DFT results

chalcopyrite-type ZnSiP₂, ε_biax = -1% in the (100) plane
functional: MGGAC
calculated E_gap: 1.8 eV
experiment: unstrained ZnSiP2 (I-42d): band gap = 2.13 eV (77 K, pseudodirect, possibly indirect or defect-related; E perpendicular to c, absorption)

TaSe₂ (R-3m), [11-20] axis strained uniaxially by -0.75%
functional: r²SCAN+D3(BJ)
unit-cell edge length c: 19.25 angstrom
mass density: 8.420 g/cm^3
mean nearest-neighbour (NN) spacing: 2.587 angstrom
distance from selenium to the closest atom in its first coordination shell: 2.587 angstrom
maximum first-shell Se–neighbour separation r_max: 2.591 angstrom
mean lateral strain ε_lat: 0.129 %
experiment: unstrained TaSe2 (3R, R-3m): a = 3.428, c = 19.1 Å (phase reported at Ta excess x 0.03-0.25); unstrained TaSe2 (CdCl2 type, R-3m): density = 8.593 g/cm³ (powder, X-ray density)

Sr2Cu3Ge (R-3m)
functional: DFT-HSE06
calculated E_gap: 0.0 eV

Sr₂LuAsO₆ (Fm-3m)
functional: mBEEF
volume: 13 Å³/atom

MgO₂ (Pa-3), ε_biax = -3% in the (001) plane
functional: LDA (VWN)
calculated Eg (direct): 4.262 eV
experiment: MgO2 (Pa-3): optical gap = 4.41 eV (nanostructure, UV-Vis absorption)

CaYIr₄ (F-43m)
functional: DFT-HSE06
density of electronic states g(E) within roughly 0.2 eV on either side of the Fermi level: 0.679 states/eV per atom
G_VRH: 85.62 GPa
Young's modulus (Voigt–Reuss–Hill average): 224.9 GPa
elastic stiffness constant C11: 293.5 GPa
elastic stiffness constant C12: 154.1 GPa
elastic stiffness constant C44: 98.26 GPa

alpha-NbPd₃
functional: DFT-HSE06
volume: 15 Å³/atom
experiment: volume = 15.01 Å³/atom (diffraction)

AlCu (P6/mmm), uniaxial [1-100] strain of +2.4%, laterally clamped
functional: DFT-HSE06
remark: doubtful
strain energy: 3.895 meV per atom